Computed values

Cs₃KAg₂Sb₂ (cesium potassium silver antimonide) [Pm, No. 6] (ε_biax = +3% in the (001) plane, all other strains zero) was studied in HSE06@PBE, where its theoretical energy gap equals 1.49 eV.
Within DFT-LDA, wurtzite AlN [P63mc] (+1% uniaxial strain along [11-20]) is found to have a theoretical energy gap of 4.53 eV. In the lab, unstrained AlN (adamantine, P63mc) shows a band gap of 6.2 eV (300 K).
ZrTi₃N₄ (zirconium titanium nitride) [Imma, No. 74] was studied in GGA-PBEsol, where its theoretical energy gap equals 0.00 eV.
HfTi₃Si₄ (hafnium titanium silicide) [Pm, No. 6] (+2% isotropic strain within the (001) plane) was studied in DFT-LDA, where its theoretical energy gap equals 0.00 eV.
Mg₂SnO₃ (magnesium tin oxide) [P3̄m1, No. 164] was studied in GGA-PBEsol, where its theoretical energy gap equals 0.43 eV.
Within HSE06@PBE, Mg₂SnS₄ (magnesium tin sulfide) [Pnma, No. 62] (+2.4% axial strain in the [010] direction) is found to have a theoretical energy gap of 3.06 eV. Experiment gives unstrained Mg2SnS4 (orthorhombic, Pnma) a band gap of 2.05 eV (approximate).
Y₂InN₃ (yttrium indium nitride) [P3̄m1, No. 164] (at 10 GPa) was studied in HSE06@PBE, where its theoretical energy gap equals 2.43 eV.
GaBAs2 [R3m] was studied in GGA-PBE, where its theoretical energy gap equals 0.19 eV.
AgCuPdGe (silver copper palladium germanide) [F4̄3m, No. 216] was studied in GGA-PBEsol, where its theoretical energy gap equals 0.00 eV.
tantalum(V) oxide [Pmmn, No. 59] (+2.4% isotropic strain within the (001) plane) was studied in HSE06@PBE, where its theoretical energy gap equals 3.94 eV. In the lab, unstrained Ta2O5 (phase not stated) shows a band gap of 3.9 eV.
Within GW (G₀W₀@PBE), As1 In2 P1 [P4̄m2, No. 115] (-0.8% isotropic strain within the (110) plane) is found to have a theoretical energy gap of 0.64 eV.
Within GGA-PBE, BaSrHf₂O₆ (barium strontium hafnium oxide) [P4/mmm, No. 123] (at 3 GPa) is found to have a theoretical energy gap of 3.67 eV.
Within GGA-PBEsol, SnCdZn₂O₄ (tin cadmium zinc oxide) [Pm, No. 6] is found to have a theoretical energy gap of 0.36 eV.
ceria (CeO2) [Fm-3m] (+3% uniaxial strain along [111]) was studied in GGA-PBE, where its theoretical energy gap equals 1.82 eV. In experiments on unstrained CeO2 (fluorite, Fm-3m), the band gap is 3.23 eV (diffuse reflectance).
A two-dimensional crystal of stannic selenide (both in-plane lattice constants changed by +0.5%) was studied in HSE06@PBE, where its theoretical energy gap equals 1.42 eV.
vacancy-ordered double perovskite rubidium hexabromostannate(IV) [Fm3̄m, No. 225] (cell parameters taken from K₂SnBr₆) was studied in GGA-PBE, where its theoretical energy gap equals 0.95 eV.
Within GW (G₀W₀@PBE), zinc-blende InP [F-43m] is found to have a theoretical energy gap of 1.03 eV. Measurements on InP (F-43m) find a band gap of 1.35 eV (sphalerite, at Γ).
AlGa₃O₆ (aluminum gallium oxide) [Cm, No. 8] was studied in DFT-LDA, where its theoretical energy gap equals 2.85 eV. Experiment gives Al0.5Ga1.5O3 (alloy, monoclinic beta, C2/m) a band gap of 5.15 eV (film, XPS energy loss onset).
wurtzite BAs [P63mc] was studied in GW (G₀W₀@LDA), where its theoretical energy gap equals 1.76 eV. In the lab, BAs (cubic (zinc blende), F-43m) shows a band gap of 1.82 eV (single crystal, 300 K, UV-visible absorption).
Mg4HfN4 [P-43m] was studied in HSEsol, where its theoretical energy gap equals 3.54 eV.
Within LDA (VWN), Ruddlesden-Popper Sr2SnO4 [I4/mmm] (+1.5% biaxial strain in the (001) plane, other dimensions held) is found to have a theoretical energy gap of 2.21 eV. Experimentally, unstrained Sr2SnO4 (Cmce) has an optical gap of 4.6 eV (roughly, at an unstated temperature, by optical absorption).
Pb₃ZrNb₂O₉ (lead zirconium niobium oxide) [Cmmm, No. 65] (+0.8% isotropic strain within the (001) plane) was studied in r²SCAN, where its theoretical energy gap equals 0.00 eV.
Within DFT-LDA, MoV3Se8 [C2/m] (-2.4% biaxial strain in the (001) plane, other dimensions held) is found to have a theoretical energy gap of 0.00 eV.
Within r²SCANh, 2H-copper(I) gallium oxide [P6₃/mmc, No. 194] is found to have a theoretical energy gap of 1.91 eV. Experiment gives CuGaO2 (delafossite) an optical gap of 3.6 eV (direct absorption edge).
Al1 As1 Ga1 N1 [Pmm2, No. 25] (cell parameters taken from GaAlNP) was studied in GGA-PBEsol, where its theoretical energy gap equals 0.00 eV.
Within HSE06@PBE, niobyl arsenate [P4/nmm, No. 129] (cell parameters taken from NbPO₅) is found to have a theoretical energy gap of 5.49 eV.
Within PBE0, Cu2InGaO4 [P-3m1] is found to have a theoretical energy gap of 2.01 eV.
Within GGA-PBEsol, Ag₃Hg₃Sn₂ intermetallic [Pmm2, No. 25] is found to have a theoretical energy gap of 0.00 eV.
3C-SiC [F-43m] (+1% uniaxial strain along [110]) was studied in vdW-DF-cx, where its theoretical energy gap equals 1.24 eV. When unstrained SiC (β (cubic, diamond-type), F-43m) is measured, the band gap is 2.2 eV.
Within HSE06@PBE, Hg1 Mg1 Se1 Te1 [R3m, No. 160] (-1.5% axial strain in the [11̄00] direction) is found to have a theoretical energy gap of 0.95 eV.
Ge1 S2 Se2 Sn1 [P3̄m1, No. 164] was studied in PBE+D3(BJ) (remark: doubtful: the gap is so narrow that the bands may be crossed or inverted), where its theoretical energy gap equals 0.07 eV.
ReRu [Pm-3m] was studied in RPBE, where its theoretical energy gap equals 0.00 eV.